Computed values

hexagonal tungsten mononitride [P6̄m2] was studied in CHGNet 0.3.0 (machine-learned potential), where its atomic volume equals 10.4 Å^3/atom. Measurements on it find a volume of 10.23 Å³/atom (diffraction).
InGaPSb [P3m1] (+1.2% biaxial strain in the (0001) plane) was studied in PBEsol, where its atomic volume equals 27.4 Å^3/atom.
TiNbSi₂ [P4/mmm] was studied in PET-MAD-S 1.6 (machine-learned potential), where its atomic volume equals 16.5 Å^3/atom.
Within PBEsol, CaPbZr₂O₆ [Amm2] is found to have an atomic volume of 13.8 Å^3/atom.
Within CHGNet 0.3.0 (machine-learned potential), NiCoSi₄ [R3̄m] (under an applied pressure of 1.5 GPa) is found to have an atomic volume of 12.9 Å^3/atom.
Within CHGNet 0.3.0 (machine-learned potential), ScBi₂FeO₆ [R3] is found to have an atomic volume of 13.4 Å^3/atom.
Within r²SCAN, La₅AgPb₃ [P6₃/mcm] ((101̄0) in-plane biaxial strain of +2.4%) is found to have an atomic volume of 33.5 Å^3/atom.
Within MACE-MPA-0 (machine-learned potential), α-Al2O3 [R-3c] (-2.4% biaxial strain in the (0001) plane) is found to have an atomic volume of 8.4 Å^3/atom. In experiments on unstrained Al2O3 (R-3c), the volume is 8.50 Å³/atom (diffraction).
Ba₂SrZr₂Nb₂O₁₂ [R3̄m] was studied in PBEsol, where its atomic volume equals 14.2 Å^3/atom.
NbRuIrCo [Pmmm] was studied in PBEsol, where its atomic volume equals 13.5 Å^3/atom.
Within r²SCAN, VW₂CN₂ [Amm2] is found to have an atomic volume of 9.8 Å^3/atom.
Ba2SrTi3O9 [P-3m1] was studied in r²SCAN, where its atomic volume equals 12.5 Å^3/atom.